Computed values

Within HSE06@PBE, lanarkite-type lead oxymolybdate (+2% axial strain along [010] at fixed cross-section) is found to have a theoretical E_g (direct) of 4.316 eV.
VMoAs2 in P3m1 was studied in PET-OMat-S (machine-learned potential), where its bulk modulus equals 154 GPa.
Mg3Fe2Ga7 in C2/c was studied in DFT (PBE), where its maximum local spin moment equals 0.000 Bohr magnetons.
Within MACE-MPA-0 (machine-learned potential), YAgTe2 in P-421m (+2% uniaxial strain along [110]) is found to have an energy relative to the unstrained structure of 2.160 meV/atom and a uniaxial stress σ (positive in tension) of 1.134 GPa.
Within LAK, TaWN in P3m1 (with the lattice vectors of TaWC) is found to have a DOS within ~0.2 eV of E_F of 0.603 states/eV per atom and an average Fermi velocity of 6.011 10⁵ m/s.
Within GW (G0W0@LDA), trimagnesium diphosphide in P-3m1 (-1% biaxial strain parallel to (0001)) is found to have a theoretical E_g (direct) of 2.668 eV. In experiments on unstrained Mg3P2 (Ia-3), the band gap is 1.6 eV (approximate value).
Within PBEsol+D3(BJ)-ATM, delafossite ScCuO2 in R-3m (shear strain of +2.25% between the [11-20] and [1-100] directions) (remark: doubtful) is found to have a hole effective mass (harmonic mean over directions) of 0.843 m_0.
Within DFT-LDA, Ca2TiMnO6 in P4/mmm (remark: not the ground state) is found to have a cell length a of 3.755 Å, a cell length c of 7.453 Å, a crystallographic density D_x of 4.407 g/cm^3, a mean nearest-neighbour (NN) spacing of 2.003 Å, a distance from oxygen to the closest atom in its first coordination shell of 1.814 Å and a longest O–neighbour distance in the first coordination sphere of 1.912 Å.
Within DFT (PBEsol), ordered Hf0.5Ti0.5O2 in P4/mmm is found to have an E_f of -3.2 eV/atom. Experimentally, HfTiO4 (orthorhombic alpha-PbO2 type, disordered, Pbcn) has a formation enthalpy of -2034 kJ/mol (powder, 298 K, oxide-melt solution calorimetry with tabulated oxide enthalpies).
Pb2HfSnO6 in P4/mmm was studied in DFT (PBE), where its volume per atom equals 14 Å^3/atom.
cuprite dicopper oxide was studied in hybrid DFT (HSE06), where its theoretical band-gap energy equals 2.1 eV. Experiment gives it a band gap of 2.1 eV (cuprite).
Within optB88-vdW, Ga3Al3NAs5 in Pmm2 (remark: doubtful: it includes the strain energy of another functional's geometry) is found to have an E_f of -0.4 eV/atom.